| Formula | Space group | Case | Functional | Remark | Result | experiment |
|---|---|---|---|---|---|---|
| zinc-blende FeN | F-43m | (110) surface, 10.3 Å film | RPBE | doubtful | work function 4.62 eV | - |
| δ-titanium hydride | Fm-3m | - | LDA | - | average DOS within approximately ±0.2 eV of the Fermi level 0.588 states/eV per atom; Fermi-surface average of vF 1.920 10⁵ m/s | - |
| VGe3 | Pm-3n | neutral V vacancy, 32-atom cell, Ge-rich | r²SCAN | doubtful: it includes the strain energy of another functional's geometry | energy of formation 2.29 eV | - |
| L12 AgPt3 | Pm-3m | - | r²SCAN | - | volume per atom 15.6 Å³ per atom | volume 14.83 Å³/atom (diffraction) |